Calculated properties

DFT-PBEsol gives Y2Ag2Al3 (C2/m) a volume of 20 Å³/atom.
DFT-PBEsol predicts that the Fe-Co-Pt compound Fe5CoPt4 (Cmmm) has a volume of 13 Å³/atom.
DFT-PBEsol gives La3Cu3Sb4 (lanthanum copper antimonide) (I-43d) (pressure: 6 GPa) a volume of 22 Å³/atom.
SevenNet-0 (machine-learned potential) gives RhAg3Cu4 (P2/m) a volume of 15 Å³/atom.
DFT-PBEsol gives the Mg-Sc-Ni compound Mg4Sc5Ni (P4/mmm) a volume of 21 Å³/atom.
SevenNet-l3i5 (machine-learned potential) predicts that the Ru-Rh compound Ru4Rh (I4/m) has a volume of 14 Å³/atom.
DFT-r2SCAN predicts that Cr4NiGaC2 (chromium nickel gallium carbide) (P-6m2) (+1.5% [11-20] uniaxial strain) has a volume of 11 Å³/atom.
DFT-PBEsol predicts that AsCo4O4P3 (Cm) has a volume of 11 Å³/atom.
DFT-r2SCAN gives dinickel boride (I4/mcm) a volume of 9 Å³/atom. Measurements on it find a volume of 8.82 Å³/atom (diffraction).
PET-OMat-S (machine-learned potential) predicts that the Nb-Mo-Pt-Al compound NbMo2Pt2Al6 (Cm) has a volume of 16 Å³/atom.
DFT-HSE06 gives ordered Mg1.5Zn0.5InPN4 (P1) a volume of 12 Å³/atom.
MACE-MPA-0 (machine-learned potential) predicts that ZrPd2Ga (Fm-3m) has a volume of 17 Å³/atom.
DFT-r2SCAN gives CsCrTe2 (R3m) a volume of 33 Å³/atom.
DFT-PBEsol predicts that Cd3HgSe4 (Pm) has a volume of 28 Å³/atom.
DFT-PBEsol gives O8RuSb2Ti (Amm2) a volume of 13 Å³/atom.
DFT-PBEsol gives Hf3FeCo2 (P4/mmm) a volume of 15 Å³/atom.
DFT-r2SCAN predicts that Ta3Ru3Pd2 (Pmmm) has a volume of 15 Å³/atom.
DFT-r2SCAN gives Ag8CuIn3 (P3m1) a volume of 19 Å³/atom.
DFT-r2SCAN predicts that ErCoC (P42/mmc) (+0.8% uniaxial strain along [100]) (remark: doubtful: the cells may be in different spin or electronic states, so their differences needn't come from the stated change) has a volume of 15 Å³/atom.
DFT-HSE06 predicts that rock-salt niobium carbide has a volume of 11 Å³/atom. When it is measured, the volume is 11.16 Å³/atom (diffraction).
DFT-PBEsol gives TiMo2Mn (F-43m) a volume of 14 Å³/atom.
DFT-PBEsol predicts that Cd3Mg3S3Se2Te (Cm) has a volume of 26 Å³/atom.
DFT-r2SCAN gives the Nb-Al compound Nb15Al (Pm-3m) a volume of 18 Å³/atom.
PBEsol+SOC gives Sc3UCo6Ge2 (scandium uranium cobalt germanide) (P3m1) a volume of 14 Å³/atom.
DFT-PBEsol gives FeCoB2 (iron cobalt boride) (Pmc2_1) a volume of 8 Å³/atom.
DFT-r2SCAN gives LiAg2TaSe4 (P-42m) a volume of 30 Å³/atom.
DFT-r2SCAN gives CsCl-type lead sulfide (pressure: 6 GPa) a volume of 22 Å³/atom. As measured, PbS (Fm-3m) at ambient pressure has a volume of 26.15 Å³/atom (diffraction).
PET-MAD-S 1.6 (machine-learned potential) predicts that the Au-Cu-Sn compound AuCu3Sn4 (P-3m1) (+0.5% [11-20] uniaxial strain) has a volume of 20 Å³/atom.
DFT-r2SCAN gives the Fe-Co-Pt-Ni compound Fe4Co2PtNi3 (Amm2) (pressure: 9 GPa) a volume of 11 Å³/atom.
EAM (force field) gives the Co-Ag compound Co4Ag3 (R-3m) (+1.5% [11-20] uniaxial strain) a volume of 14 Å³/atom.
PET-OMat-S (machine-learned potential) predicts that FeZnZr2O6 (iron zinc zirconium oxide) (R3) has a volume of 12 Å³/atom.
rVV10 predicts that NiS2 (P63mc) (-3.6% uniaxial strain along [11-20]) has a volume of 17 Å³/atom. Experimentally, unstrained NiS2 (Pa-3) has a volume of 15.33 Å³/atom (diffraction).